Simulation summary

With r2SCAN+D3(BJ)-ATM, we obtain for Cs₂SeBr₆ (Fm-3m, cubic) an average volume per atom of 34.6 A^3/atom.
With PBE, we obtain for SnSi6C7 (R3m) an average volume per atom of 11.3 A^3/atom.
With PBEsol+D3, we obtain for AlGaAs₂ (P1, triclinic) an average volume per atom of 22.8 A^3/atom.
Calculations on WMoS₄ (P-6m2, hexagonal) with GW (G₀W₀@LDA) yield a calculated Eg of 1.26 eV. Experimentally, WMoS4 (alloy, P63/mmc) has a band gap of 1.4 eV (photoluminescence at ambient conditions).
With PBE, we obtain for bcc Fe (Im-3m) an average volume per atom of 11.4 A^3/atom. In the lab, it shows a volume of 11.76 Å³/atom (298 K, diffraction).
With PBEsol, we obtain for Zr₂TiNbN₄ (Pmmm, orthorhombic) an average volume per atom of 10.9 A^3/atom.
Calculations on In₂Ga₃AlAs₆ (Cm, monoclinic) with PBEsol yield a ρ of 5.176 g/cm^3, a ⟨dNN⟩ of 2.478 Å, an a-axis lattice constant of 21.34 Å, a cell parameter along the b axis of 4.094 Å, a c-axis lattice parameter of 6.724 Å and a cell angle beta (conventional cell) of 90.00 degrees.
With HSE06@PBE, we obtain for beta-PbO (initial geometry with Pbcm symmetry) a calculated direct gap Eg,dir of 3.224 eV. Measurements on PbO (P4/nmm) find a smallest direct gap of 2.84 eV (300 K, optical absorption).
With revPBE, we obtain for AgCo (R-3m, rhombohedral) a density of electronic states g(E) within roughly 0.2 eV on either side of the Fermi level of 0.994 states/eV per atom, a ⟨vF⟩ of 3.562 10⁵ m/s, a spin polarisation in the vicinity of the Fermi level of -70.86 % and a largest single-site spin moment (m_max) of 1.815 μB.
Calculations on CrBr₂ (P4₂/mnm, tetragonal) (at 3 GPa) with LDA (remark: doubtful) yield a relative enthalpy ΔH vs. the C2/m polymorph of -0.720 meV/atom.
Calculations on a freestanding sheet of VZrS₂Se₂ with PBE yield a vacuum work function of 5.62 eV.
With MACE-MPA-0 (machine-learned potential), we obtain for MoGeSi (I4mm, tetragonal) an average volume per atom of 14.5 A^3/atom.
Calculations on wurtzite CdS (P63mc) with LDA yield an electron band mass of 0.11 m₀. Experiment gives it an electron mass of 0.21 m_e (wurtzite, 300 K).
With PBE, we obtain for CuNb (Cmcm, orthorhombic) (remark: doubtful) a ⟨vF⟩ of 3.401 10⁵ m/s.
With r2SCAN, we obtain for InGa₃AlNAs₄ (Cm, monoclinic) a density of electronic states g(E) within roughly 0.2 eV on either side of the Fermi level of 0.018 states/eV per atom.
With PBE+D3(BJ), we obtain for 1T-NiTe₂ (P-3m1, trigonal) (uniaxially strained by -3% along [0001], zero transverse strain) a ⟨dNN⟩ of 2.564 Å, a d_min(Te–first shell) of 2.564 Å and a first-shell Te bond distance (max.) of 2.564 Å.
With MACE-MPA-0 (machine-learned potential), we obtain for PtPdTe2Se2 (Pm) (-1.2% uniaxial strain along [010]) an E(ε) − E(0) of 0.779 meV/atom and a σ_uniaxial (tensile > 0) of -0.875 GPa.
With PBEsol, we obtain for MnCr₂O₄ (F-43m, cubic) an electron band mass of 1.19 m₀.
With PBE, we obtain for AlB₂N₃ (Cmc2₁, orthorhombic) an a-axis lattice constant of 2.733 Å, a cell parameter along the b axis of 14.73 Å, a c-axis lattice parameter of 4.373 Å, a ρ of 3.419 g/cm^3, a ⟨dNN⟩ of 1.616 Å and a d_min(B–first shell) of 1.560 Å.
With PBEsol, we obtain for SrTi2HfO6 (P4/mmm) a ρ of 6.710 g/cm^3, a ⟨dNN⟩ of 2.053 Å, an a-axis lattice constant of 3.855 Å, a c-axis lattice parameter of 7.623 Å and an average distance from the Hf site to its 12 nearest neighbors of 2.606 Å.
With HSE06, we obtain for CsHClF (Ima2, orthorhombic) a calculated Eg of 6.63 eV.
With PBEsol, we obtain for delta-AuSn (-1.5% (11-20) biaxial strain) a perpendicular strain ε⊥ along the (11-20) normal of 1.765 %.
With PBE, we obtain for HfW₂MoN₄ (P-3m1, trigonal) a density of electronic states g(E) within roughly 0.2 eV on either side of the Fermi level of 0.358 states/eV per atom.
With rev-vdW-DF2, we obtain for Ta₂TiMoS₈ (Pmm2, orthorhombic) (+1% biaxial strain in (010), no Poisson relaxation) a density of electronic states g(E) within roughly 0.4 eV on either side of the Fermi level of 0.634 states/eV per atom, an E(ε) − E(0) of 2.568 meV/atom and a mean in-plane stress σ∥ (positive = tensile) of 2.312 GPa.